Simulation summary

1. ordered Mo0.25W0.75S2 (R3m, rhombohedral): PBE+D3(BJ) calculated band gap 0.88 eV; vs experimental value: Mo0.25W0.75S2 (R3m): optical gap = 1.9 eV (nanostructure, 1 layer, 295 K, reflectance contrast)
2. VNbO4 (Cmmm, orthorhombic), under biaxial strain of +2% in the (010) plane, other dimensions fixed: DFT (PBE) density of states within about 0.2 eV of the Fermi level 0.583 states/eV per atom, spin polarisation near the Fermi level 85.67 %, largest spin moment on one atom 1.592 μB
3. Heusler MnPd2Ge (Fm-3m, cubic): DFT (PBEsol) lowest optical phonon at the zone centre (negative if imaginary) 104.4 cm⁻¹
4. ordered GaAs0.25Sb0.75 (Amm2, orthorhombic): DFT (PBE) formation energy -0.19 eV per atom
5. W2O3S3 (Cmm2): PET-MAD-S 1.6 (machine-learned potential) volume 24.6 Å³ per atom
6. Ti5Mo2C3N4 (Cm, monoclinic), (001) in-plane biaxial strain of +3%: MACE-MPA-0 (machine-learned potential) energy relative to the unstrained cell 31.21 meV/atom, mean in-plane stress, positive in tension 15.82 GPa
7. ZrTi2N3 (P2/m, monoclinic): PET-OMAD-S (machine-learned potential) volume 10.2 Å³ per atom
8. ZrSn2GeO8 (Cmm2, orthorhombic): SevenNet-0 (machine-learned potential) bulk modulus 183 GPa
9. delta′-NbN (P63/mmc): DFT (PBE) density of states within about 0.2 eV of the Fermi level 0.305 states/eV per atom, mean Fermi velocity 4.397 10⁵ m/s, shear modulus (Hill average) 180.9 GPa, Young's modulus (Hill average) 453.0 GPa, elastic constant C11 465.9 GPa, elastic constant C12 243.2 GPa; vs experimental value: NbN (hexagonal epsilon, P63/mmc): shear modulus = 201 GPa (ceramic, 300 K, ultrasonic measurements); NbN (hexagonal): Young's modulus = 480 GPa
10. CaC2-type lutetium dicarbide (I4/mmm, tetragonal): r2SCAN meta-GGA density of states within about 0.2 eV of the Fermi level 0.223 states/eV per atom, mean Fermi velocity 10.44 10⁵ m/s
11. PrBi2O4Br (P4/mmm): DFT (PBEsol) density of states within about 0.2 eV of the Fermi level 1.051 states/eV per atom, spin polarisation near the Fermi level 97.12 %, largest spin moment on one atom 1.758 μB
12. ordered NbSe0.5Te1.5 (P3m1, trigonal): DFT-LDA (remark: doubtful: it includes the strain energy of another functional's geometry) formation energy -0.53 eV per atom
13. wurtzite indium antimonide: DFT-LDA density 5.867 g/cm³, mean distance to the nearest neighbour 2.789 Å, lattice constant a 4.545 Å, lattice constant c 7.484 Å, mean distance from the Sb site to its 4 nearest neighbours 2.791 Å; vs experimental value: InSb (P63mc): a = 4.571, c = 7.522 Å (nanostructure, X-ray diffraction); InSb (zincblende, F-43m): density = 5780 kg/m³ (298 K)
14. GdLaPd4 (F-43m, cubic), (001) in-plane biaxial strain of +1%: DFT (PBEsol) (remark: doubtful) density of states within about 0.2 eV of the Fermi level 0.464 states/eV per atom, spin polarisation near the Fermi level -29.57 %
15. Heusler Rh2CuSn (Fm-3m, cubic), (001) in-plane biaxial strain of +2.4%: MACE-MPA-0 (machine-learned potential) volume 15.3 Å³ per atom; vs experimental value: unstrained Rh2CuSn (Fm-3m): volume = 14.51 Å³/atom (diffraction)
16. Rb2MgZnF6 (P4/mmm, tetragonal), under biaxial strain of +1.5% in the (001) plane, other dimensions fixed: HSE06@PBE calculated smallest direct gap 8.008 eV
17. Na2Bi2S3Se (Imm2, orthorhombic), -3.6% strain along the [010] axis, no transverse cell relaxation: PET-OMat-S (machine-learned potential) energy relative to the unstrained cell 13.54 meV/atom, uniaxial stress, positive in tension -5.259 GPa
18. vanadium dioxide (P4_2/mnm, tetragonal), same cell size and shape as SnO2: DFT-LDA density of states within about 0.2 eV of the Fermi level 1.061 states/eV per atom, spin polarisation near the Fermi level 99.97 %, elastic constant C11 79.31 GPa, elastic constant C12 -34.91 GPa, elastic constant C13 66.42 GPa, elastic constant C33 176.0 GPa
19. barium disilicide (P6/mmm, hexagonal), at 0.5 GPa: SevenNet-0 (machine-learned potential) lowest optical phonon at the zone centre (negative if imaginary) -34.37 cm⁻¹
20. Li2YBiS4 (C2/m, monoclinic): PBE0@PBE calculated band gap 3.26 eV
21. CoAgNi2 (P6/mmm, hexagonal), same cell size and shape as CoAgCu2: DFT (PBE) mean distance to the nearest neighbour 2.485 Å, mean distance from the Ni site to its first shell of neighbours 2.688 Å
22. BaSnTi2O6 (Pmm2, orthorhombic): HSEsol calculated band gap 2.93 eV
23. ordered Ge0.5Sn0.5Se2, 2D sheet, ε_biax = +2.4% in plane: DFT (PBE) electron affinity 5.67 eV
24. Ga3NAs2 (I-4m2, tetragonal): r2SCAN meta-GGA bulk modulus 93 GPa
25. rhombohedral antimony: r2SCAN meta-GGA (remark: doubtful) density of states within about 0.4 eV of the Fermi level 0.126 states/eV per atom
26. ordered Sc0.5In0.5N (P4/nmm, tetragonal): HSE03 calculated band gap 1.36 eV
27. ordered WSe1.25Te0.75 (P3m1, trigonal), -2.25% strain along the [1-100] axis, no transverse cell relaxation: PBE+D3(BJ) (remark: doubtful: the gap is so narrow that the bands may be inverted) electron effective mass 0.52 electron masses
28. WMoS2Se2, 2D sheet, ε_biax = +3.2% in plane: PBE+rVV10L (remark: doubtful) ionization energy 5.27 eV
29. TaSiC2 (P3m1, trigonal), P3m1-ordered, unlike-pair fraction 25%: DFT (PBE) (remark: doubtful: the average over energy may be far from the value at the Fermi level itself, and can even change the other way) density of states within about 0.4 eV of the Fermi level 0.259 states/eV per atom
30. silver tantalate (R-3c, rhombohedral): DFT (PBEsol) formation energy -2.03 eV per atom
31. zinc telluride (F-43m, cubic): r2SCAN meta-GGA electron effective mass 0.11 electron masses; vs experimental value: electron mass = 0.12 m_e (average weighted mass)
32. yttrium oxide (P-42_1c, tetragonal), same cell size and shape as Bi2O3: DFT (PBEsol) mean distance to the nearest neighbour 2.149 Å, mean distance from the Y site to its 5 nearest neighbours 2.204 Å